With rMS-RPBEl, we obtain for Nb6MnMg in #200 (same cell size and shape as Nb6MnAl) a theoretical energy gap of 0.00 eV. With OFR2, we obtain for YCu2GeP in #107 a theoretical energy gap of 0.00 eV. With DFT-r2SCAN, we obtain for Pt2Ni3B2 in #12 a theoretical energy gap of 0.00 eV. When Mg0.25Zn0.75S (alloy, P63mc) is measured, the band gap is 3.95 eV (film, 300 K, optical transmission). With DFT-HSE06, we obtain for ordered Mg0.25Zn0.75S in #160 a theoretical energy gap of 3.46 eV. With DFT-PBEsol, we obtain for CsHfBr3 in #194 a theoretical energy gap of 0.00 eV. As measured, BiNbO4 (phase not stated) has a band gap of 3.5 eV. With DFT-r2SCAN, we obtain for BiNbO4 in C2/c a theoretical energy gap of 2.94 eV. With evGW@r2SCAN, we obtain for SrAuO2 in #12 (-1.5% axial strain in the [010] direction) a theoretical energy gap of 3.67 eV. Calculations on YMoN3 in #40 with DFT-HSE06 yield a theoretical energy gap of 1.99 eV. Calculations on Rb2WBr6 in #225 (same cell size and shape as Rb2UBr6) with DFT-PBEsol yield a theoretical energy gap of 0.00 eV. With MS0, we obtain for monoclinic LaTaO4 in P21/c a theoretical energy gap of 3.81 eV. Calculations on C13H6Cl2N3O2 in P21/c (-1.5% biaxial strain in the (001) plane) with HSE06+D3 yield a theoretical energy gap of 1.20 eV. With DFT-r2SCAN, we obtain for Ta3Co2Mo4 in #164 (same cell size and shape as Ta3W2Mo4) a theoretical energy gap of 0.00 eV. Calculations on MgAl10O16 in R3m with GW (G0W0@r2SCAN) yield a theoretical energy gap of 7.60 eV. Calculations on ordered NbAs0.5P0.5 in #8 (-1.5% axial strain in the [001] direction) with DFT-PBEsol yield a theoretical energy gap of 0.00 eV. With optB88-vdW, we obtain for Mg4Hf4Cu3AgCd4 in #215 a theoretical energy gap of 0.00 eV. Calculations on Ca2Ta2O7 in #4 with DFT (LDA) yield a theoretical energy gap of 3.43 eV.